Calculated properties

CuPt-ordered Ga2PAs in R3m
functional: GFN1-xTB (tight binding)
average volume per atom: 23.2 A^3/atom

K5RbS6 in Amm2, no. 38, biaxial ε_∥ = -3%, (100) plane
functional: DFT-PBE
average volume per atom: 31.2 A^3/atom

TaNb3C3 in R3m, +1% biaxial strain in the (0001) plane
functional: DFT-PBE
average volume per atom: 12.7 A^3/atom

Li5TaO5 in C2/m, +1.6% uniaxial strain along [100]
functional: PET-MAD-S 1.6 (machine-learned potential)
average volume per atom: 9.8 A^3/atom

PtAl7 in R-3m, no. 166
functional: PET-OMat-S (machine-learned potential)
average volume per atom: 16.2 A^3/atom

scheelite hafnium germanate
functional: MACE-MPA-0 (machine-learned potential)
average volume per atom: 10.6 A^3/atom
measured: volume = 10.34 Å³/atom (diffraction)

GaAlN2 in P3m1, no. 156, ε_[11-20] = -0.75%, uniaxial
functional: PET-MAD-S 1.6 (machine-learned potential)
average volume per atom: 10.9 A^3/atom

CsCl-type MgAu
functional: DFT-PBE
average volume per atom: 18.1 A^3/atom
measured: volume = 17.48 Å³/atom (diffraction)

SnSi3 in R3m, no. 160
functional: DFT-PBE
average volume per atom: 24.0 A^3/atom

Ba4PbHf5O15 in P4/mmm, no. 123
functional: DFT-PBE
average volume per atom: 14.7 A^3/atom

Y2O3 (yttrium(III) oxide) in P21/m, no. 11, biaxial ε_∥ = -0.75%, (010) plane
functional: DFT-PBEsol
average volume per atom: 13.3 A^3/atom
measured: unstrained Y2O3 (Ia-3): volume = 14.90 Å³/atom (295 K, diffraction)

tetragonal zirconium dihydride, P = 12 GPa
functional: DFT (LDA)
average volume per atom: 8.2 A^3/atom
measured: ZrH2 (I4/mmm) at ambient pressure: volume = 9.09 Å³/atom (diffraction)

AgIn2Au in Cmmm, no. 65
functional: PET-OMat-S (machine-learned potential)
average volume per atom: 22.0 A^3/atom

W5Mo2N7 in P-6m2, no. 187
functional: PET-OMat-S (machine-learned potential)
average volume per atom: 10.3 A^3/atom

MnFe2O4 (Mn ferrite) in Fd-3m, no. 227
functional: SevenNet-l3i5 (machine-learned potential)
average volume per atom: 11.6 A^3/atom
measured: volume = 10.96 Å³/atom (diffraction)

AgCuIn4 in I422, no. 97
functional: r2SCAN+D3(BJ)
average volume per atom: 20.5 A^3/atom

B2 ScRu in Pm-3m, no. 221, biaxial ε_∥ = -0.75%, (001) plane
functional: DFT-PBE
average volume per atom: 16.4 A^3/atom
measured: unstrained ScRu (Pm-3m): volume = 16.43 Å³/atom (diffraction)

CoPdSi4 in R-3m
functional: PET-MAD-S 1.6 (machine-learned potential)
average volume per atom: 14.1 A^3/atom

ZnSnO2 in P4mm
functional: rev-vdW-DF2
average volume per atom: 17.3 A^3/atom

Ca2PI in R-3m, no. 166
functional: DFT-PBE
average volume per atom: 30.1 A^3/atom
measured: volume = 29.75 Å³/atom (diffraction)

CV2 in P-3m1, no. 164, biaxial ε_∥ = +1.5%, (0001) plane
functional: DFT-r2SCAN
average volume per atom: 11.0 A^3/atom
measured: unstrained CV2 (Pbcn): volume = 10.99 Å³/atom (diffraction)

Fe4Co3 in R3, no. 146, P = 2.5 GPa
functional: MEAM (force field)
average volume per atom: 11.4 A^3/atom

TiRuIr2O8 in Cmm2, +0.8% uniaxial strain along [010]
functional: SevenNet-0 (machine-learned potential)
average volume per atom: 11.0 A^3/atom

Sn5Pb3O8 in P4mm, no. 99
functional: rVV10
average volume per atom: 19.5 A^3/atom